NbNi6Ga in P-6m2, No. 187 was studied in SCAN+rVV10, where its DOS near E_F (about ±0.2 eV) equals 0.458 states/eV per atom.

Within DFT-PBEsol, Cs2NaAsF6 in Fm-3m, No. 225 is found to have a computed band gap of 4.57 eV.

ilmenite ZnSnO3 was studied in DFT-HSE06, where its computed band gap equals 3.37 eV. Measurements on it find an optical gap of 3.7 eV (at an unstated temperature, by optical absorption).

K2PtTe2 in Cmc21 was studied in SevenNet-0 (machine-learned potential), where its modulus of rigidity (Hill average) equals 7.17 GPa, its Young's modulus (Voigt–Reuss–Hill average) equals 19.10 GPa, its Poisson's ratio (Voigt–Reuss–Hill average) equals 0.332, its longitudinal sound speed in the polycrystalline material equals 2.383 km/s, its speed of sound (shear waves, polycrystal) equals 1.194 km/s and its Debye temperature derived from elastic moduli equals 122.0 K.

Within DFT-HSE06, Ta5W in Cmmm, No. 65 is found to have a mean atomic volume of 17.7 A^3/atom.

V6Mo3ZnW2 in Immm was studied in MACE-MPA-0 (machine-learned potential), where its E_form equals -0.08 eV/atom.

CaCd2Zn2Te5 in R3m, No. 160 (ε_[0001] = +1.5%, uniaxial) was studied in DFT-HSE06 (remark: without LO-TO splitting), where its highest optical phonon frequency at Γ equals 227 1/cm.

PtGe2 in Pnnm, No. 58 (ε = +3.6% along [001], all other strain components zero) was studied in DFT-r2SCAN, where its average nearest-neighbor distance ⟨d_NN⟩ equals 2.534 angstrom, its d_min(Ge–first shell) equals 2.533 angstrom and its longest center-to-vertex distance in the Ge coordination polyhedron equals 2.552 angstrom.

Mg2PdPtH8 in C2/m, No. 12 was studied in DFT-HSE06, where its E_form equals -0.23 eV/atom.

CaCdO2 in P4/mmm, No. 123 was studied in vdW-DF-cx (remark: without LO-TO splitting), where its highest optical phonon frequency at Γ equals 398 1/cm.

InAlBP3 in Cm (+2.4% uniaxial strain along [010], other dimensions held) was studied in DFT-PBEsol, where its elastic strain energy equals 4.936 meV/atom and its uniaxial stress σ (positive in tension) equals 3.538 GPa.

Pd9InSb2 in P-3m1, No. 164 was studied in DFT (LDA), where its DOS near E_F (about ±0.4 eV) equals 0.367 states/eV per atom.